Simulation summary

| Crystal | Symmetry | Case | experiment | Theory | Remark | Result |
|---|---|---|---|---|---|---|
| ZnO | #166 | lattice fixed to that of NiO | unstrained ZnO (P63mc): shear modulus 46 GPa (polycrystal, 298 K), Young's modulus 125 GPa (ceramic, approximate, extrapolated to zero porosity, ultrasonic velocity); unstrained ZnO (wurtzite, P63mc): Poisson's ratio 0.35 (single crystal, average computed from measured stiffnesses) | CHGNet 0.3.0 (machine-learned potential) | - | shear modulus (VRH average) 83.78 GPa; VRH Young's modulus 226.3 GPa; elastic constant C<sub>11</sub> 373.5 GPa; elastic constant C<sub>12</sub> 192.3 GPa; elastic constant C<sub>44</sub> 79.52 GPa; Poisson's ratio ν<sub>H</sub> in the Hill approximation 0.351 |
| In<sub>2</sub>GaP<sub>3</sub> | #156 | - | - | PET-OMat-S+D3(BJ) (machine-learned potential) | - | cell volume per atom 23.8 A^3/atom |
| α-NiS | #194 | +2.4% biaxial strain parallel to (11-20) | unstrained NiS (hexagonal NiAs-type, low-temperature phase, P63/mmc): band gap 0.15 eV (single crystal, optical reflectivity) | PBE | - | computed band gap 0.00 eV |
| AuScTe<sub>2</sub> | #123 | - | - | PET-MAD-S 1.6 (machine-learned potential) | - | cell volume per atom 23.1 A^3/atom |
| MnFeNi<sub>2</sub> | #119 | +0.75% [100] uniaxial strain | - | PBEsol | not the ground state; doubtful: the cells may be in different spin or electronic states, so their differences needn't come from the stated change | magnetic moment per atom 1.76 μB/atom |
| cubic BAs | - | - | Poisson's ratio 0.22 (cubic), Knoop hardness 19 GPa, Debye temperature 800 K (zincblende) | PBE | - | Poisson's ratio ν<sub>H</sub> in the Hill approximation 0.140; estimated Vickers hardness (empirical correlation) 18.95 GPa; longitudinal acoustic velocity (polycrystalline average) 7.667 km s⁻¹; v<sub>t</sub> (polycrystal) 4.960 km s⁻¹; Debye temperature derived from elastic moduli 673.0 K |
| ordered SnS<sub>1.5</sub>Se<sub>0.5</sub> | #156 | - | - | optB86b-vdW | - | computed band gap 0.00 eV |
| H2TeO4 | P212121 | on the lattice of H2SeO4 | - | r2SCAN+rVV10 | - | computed band gap 2.24 eV |